Calculated properties

PbSeO3 (P21/m) by optB86b-vdW -> mean atomic volume 15.9 A^3/atom; vs expt.: volume 16.00 Å³/atom (diffraction)